Calculated properties

We ran PBE on Li2TaAsO6 (R-3) (lattice fixed to that of Li2TaNbO6) and found that its calculated direct band gap is 2.424 eV. When KLaHf2O6 (Fm-3m) (P = 6 GPa) is calculated with HSE06@PBE, the calculated direct band gap is 5.002 eV. When Mg2ZnO3 (P-3m1) (+1% equibiaxial strain in (11-20)) is calculated with GW (G0W0 from PBE), the calculated direct band gap is 4.957 eV. We ran GFN1-xTB (tight binding) on GeSi2N4 (Pm) (under uniaxial strain of +3% in the [100] direction, other dimensions fixed) and found that its calculated direct band gap is 3.575 eV. When Sn5Ge3O8 (Imm2) (+2.25% biaxial strain in the (001) plane) is calculated with HSE06@PBE, the calculated direct band gap is 1.436 eV. We ran GW (G0W0 from LDA) on HfZrO4 (P-4m2) (+0.8% equibiaxial strain in (001)) and found that its calculated direct band gap is 6.012 eV. We ran PBE+D3(BJ) on Mo4S3Se5 (P3m1) (-1.6% equibiaxial strain in (0001)) and found that its calculated direct band gap is 1.303 eV. We ran PBE+D3(BJ) on Li8SiGeO8 (Amm2) and found that its calculated direct band gap is 4.696 eV. We ran GLLB-SC on Li8HfO6 (R-3) (-1.5% biaxial strain in the (0001) plane) and found that its calculated direct band gap is 9.178 eV. When chalcopyrite LiGaTe2 (I-42d) is calculated with PBEsol, the calculated direct band gap is 1.728 eV. Experiment gives it a band gap of 2.41 eV (chalcopyrite, single crystal, 298 K). We ran HSE06@PBE on LiBiSn2O6 (P4/mmm) and found that its calculated direct band gap is 4.251 eV. We ran HSE06@PBE on Cd3S2Se (P3m1) and found that its calculated direct band gap is 1.526 eV. When Ga2BAl3N6 (P31m) (+1% equibiaxial strain in (0001)) is calculated with PBEsol, the calculated direct band gap is 3.179 eV. When a sheet of BiSbI6 is calculated with HSE06@PBE, the calculated direct band gap is 3.114 eV. We ran HSE06@PBE on Y3GaO6 (R3) and found that its calculated direct band gap is 6.072 eV. In experiments on Y3GaO6 (Cmc21), the band gap is 5.49 eV (powder, UV-visible absorption). We ran PBE0 on cubic PbTiO3 (initial space group: Pm-3m) and found that its calculated direct band gap is 3.443 eV.